First-principles data

Q: What does r2SCAN meta-GGA give for cubic Ru16AlSi15 (space group #225)?
A: The net spin moment is 0.00 μB per atom.

Q: What does GGA-PBEsol give for orthorhombic scandium monogermanide (space group #63)?
A: The bulk modulus is 99 GPa.

Task: estimate the r2SCAN meta-GGA result for Sr3Au4Ge4 (space group Immm).
Answer: net spin moment 0.00 μB per atom

Q: What does r2SCAN meta-GGA give for triclinic Li6Nb2O7 (space group #2)?
A: The net spin moment is 0.00 μB per atom.

Task: estimate the a search for hops corrected in HSE06 (with a learned potential, which alone relaxed some or all structures) result for Gd3Ga5O12 garnet (ion: H, by: interstitial, directions: 1).
Answer: Em (H_i, lowest-barrier path, HSE06) 0.507 eV

Q: What does band alignment in G0W0 (on r2SCAN's bands) give for the monoclinic BiScO4(101) surface (space group #13) (remark: about 1.3 eV less on a face of like energy)?
A: The quasiparticle ionisation energy (IE) from G_0W_0 is 8.02 eV and the EA (G0W0, most stable surface) is 5.30 eV.

Q: What does G0W0 with the Wannier-Mott model (from r2SCAN) give for orthorhombic barium indate (remark: with the binding by the Wannier-Mott model)?
A: The calculated Eg^opt (G0W0+BSE) is 2.41 eV and the G0W0-BSE energy of the first direct exciton is 2.41 eV.
As measured, it has an optical gap of 2.94 eV (at an unstated temperature, by diffuse reflectance spectroscopy, on a polycrystal).

Task: estimate the r2SCAN+rVV10 result for tetragonal V8N (space group #136).
Answer: ρ_calc 6.33 g/cm^3, signed distance to the hull of all other phases (positive above) -12 meV atom⁻¹, energy of cohesion 5.32 eV/atom and DOS at the Fermi level 0.94 per eV per atom

Q: What does r2SCAN meta-GGA give for the rhombohedral Lu2Co3Al(11-23) surface (space group #166)?
A: The electron work function is 3.59 eV.

Q: What does r2SCAN meta-GGA give for Tm4RuCd3 (space group P4/mmm)?
A: The average volume per atom is 23.1 Å3/atom.

Task: estimate the the study of doping limits (r2SCAN, against HSE06's band edges) result for spinel Y2MgS4.
Answer: E_CBM − E_pin for n-type doping -0.69 eV and VBM-referenced Fermi energy at the hole-doping limit 0.79 eV

Q: What does r2SCAN+rVV10 give for monoclinic ordered CuInTe1.5S0.5 (space group #5)?
A: The formation energy of the most stable exchange antisite pair is 0.73 eV.

Task: estimate the HSEsol result for tetragonal Cu7In8SnTe16 (space group #82).
Answer: heat of formation -0.32 eV/atom

Task: estimate the r2SCAN meta-GGA result for the tetragonal HfZr2Si2(001) surface (space group #127) (remark: on the Zr side of (001), next to Zr).
Answer: r²SCAN barrier height Eb for dissociative chemisorption of gaseous CH4 0.412 eV, Ea(CH4* dissociation, r2SCAN) 0.59 eV and ETS for CH4 dissociation in r2SCAN 0.41 eV

Task: estimate the HSE06 hybrid DFT result for rhombohedral Ag8Ta(BC4N4)7(CN)4 (space group #146).
Answer: calculated minimum direct band gap 2.54 eV

Q: What does r2SCAN+U+rVV10 give for orthorhombic copper(II) chromate (space group #63)?
A: The heat of formation is -1.34 eV/atom.